First-principles data

Task: estimate the r²SCAN result for Ba3MoO6 [#2].
Answer: ΔEf -2.78 eV/atom

Q: What does HSE06 give for BaMg2FeH8 [#164]?
A: The theoretical minimum direct band gap is 3.64 eV.

Task: estimate the r²SCAN result for NaMgF3 [#62].
Answer: bulk elastic modulus 78 GPa
Experiment gives NaMgF3 (Pnma) a bulk modulus of 75.7 GPa (orthorhombic perovskite, 298 K, adiabatic, isotropic average).

Task: estimate the HSE06 result for Rb2Na3TlSe4 [#132].
Answer: theoretical bandgap 1.80 eV

Q: What does r²SCAN+U give for Mn3(BO3)2 [#9]?
A: The cell volume per atom is 11.1 Å³ per atom.
Experiment gives Mn3(BO3)2 (Pnnm) a volume of 10.44 Å³/atom (diffraction).

Q: What does r²SCAN+U give for CoMn2OsO6 [P21/c]?
A: The maximum local magnetic moment is 4.09 Bohr magnetons, the μ0M is 1.21 T, the abs(P(EF)) is 91 % and the ferromagnetic stabilization energy relative to the lowest competing magnetic order is 5 meV per magnetic atom.

Task: estimate the r²SCAN result for AgBiHf2O6 [#31].
Answer: crystallographic density Dx 9.77 g/cc and E_coh 6.04 eV/atom

Q: What does GGA-PBE give for Hf3AuN [#167]?
A: The crystallographic density Dx is 14.45 g/cc, the E_coh is 6.43 eV/atom and the DOS at the Fermi level is 0.62 per eV per atom.

Task: estimate the r²SCAN result for W9B4P4 [#115].
Answer: ΔEf -0.29 eV/atom

Task: estimate the PBEsol, quasi-harmonic to first order result for LiRhGe [P4/nmm].
Answer: αL (directional mean, 300 K, PBEsol) 13.5 10⁻⁶/K, PBEsol Grüneisen parameter γ at room temperature 1.03, a-axis thermal expansion coefficient at room temperature (PBEsol) 10.3 10⁻⁶/K, PBEsol linear thermal expansion coefficient along the b axis at room temperature 10.3 10⁻⁶/K and PBEsol thermal expansion coefficient of lattice parameter c at room temperature 19.8 10⁻⁶/K

Q: What does GGA-PBE give for Y6RhTe2 [#189]?
A: The magnetization M is 0.00 μ_B/atom.

Task: estimate the r²SCAN+U result for Li3NiF5 [P1].
Answer: cell volume per atom 9.4 Å³ per atom

Task: estimate the r²SCAN+rVV10 result for KNaIn2Te4 [#82].
Answer: magnetization M 0.00 μ_B/atom

Q: What does r²SCAN give for NiWN2 [#194]?
A: The crystallographic density Dx is 11.79 g/cc, the energy relative to the most stable decomposition products is 30 meV/atom, the E_coh is 5.87 eV/atom and the DOS at the Fermi level is 0.11 per eV per atom.

Q: What does GGA-PBE give for Na3AuS2 [#167]?
A: The magnetization M is 0.00 μ_B/atom.

Q: What does r²SCAN give for ScCuAl [#63]?
A: The magnetization M is 0.00 μ_B/atom.

Task: estimate the HSE06 result for chalcopyrite AgInSe2 [I-42d].
Answer: theoretical bandgap 0.96 eV
Experimentally, it has a band gap of 1.23 eV (chalcopyrite).

Q: What does r²SCAN+rVV10 give for Na4Ba3Bi4 [#71]?
A: The ΔEf is -0.86 eV/atom.

Task: estimate the r²SCAN result for NiPtSi [#62].
Answer: crystallographic density Dx 12.39 g/cc, energy relative to the most stable decomposition products 24 meV/atom, E_coh 5.63 eV/atom and DOS at the Fermi level 0.16 per eV per atom

Task: estimate the GGA-PBE result for AgAsS2 [#9].
Answer: ΔEf -0.10 eV/atom

Q: What does r²SCAN give for CaO2 [Pa-3]?
A: The ΔEf is -2.09 eV/atom.
In the lab, CaO2 (tetragonal, I4/mmm) shows a formation enthalpy of -659 kJ/mol.

Q: What does r²SCAN give for LuZnSn [#194]?
A: The bulk elastic modulus is 73 GPa.

Q: What does r²SCAN give for Nb4Hg [R-3m]?
A: The ΔEf is 0.19 eV/atom.

Q: What does GGA-PBE give for Sc3Ti2AlGe2 [#63]?
A: The crystallographic density Dx is 4.43 g/cc, the energy relative to the most stable decomposition products is 46 meV/atom, the E_coh is 4.85 eV/atom and the DOS at the Fermi level is 1.15 per eV per atom.

Task: estimate the r²SCAN result for CsIO4 [#88].
Answer: electronic dielectric permittivity εel (r2SCAN meta-GGA) 2.55

Q: What does r²SCAN+U give for AgNiF3 [#62]?
A: The maximum local magnetic moment is 1.74 Bohr magnetons, the μ0M is 0.00 T and the ferromagnetic stabilization energy relative to the lowest competing magnetic order is -51 meV per magnetic atom.

Q: What does r²SCAN+U give for Ba2CoTaO6 [#127]?
A: The magnetization M is 0.00 μ_B/atom.

Q: What does HSE06 give for RbSnBr2F [Cm]?
A: The cell volume per atom is 35.2 Å³ per atom.

Task: estimate the r²SCAN result for Na3LaAs2 [#164].
Answer: magnetization M 0.00 μ_B/atom

Q: What does r²SCAN give for BaLaCo2O5 [#123]?
A: The crystallographic density Dx is 6.59 g/cc and the E_coh is 5.60 eV/atom.

Q: What does r²SCAN+rVV10 give for U2Ru5PdC2 [#123]?
A: The ΔEf is -0.13 eV/atom.

Q: What does r²SCAN+U+rVV10 give for KCrCl3 [P21/c]?
A: The maximum local magnetic moment is 3.42 Bohr magnetons, the μ0M is 0.00 T and the ferromagnetic stabilization energy relative to the lowest competing magnetic order is -4 meV per magnetic atom.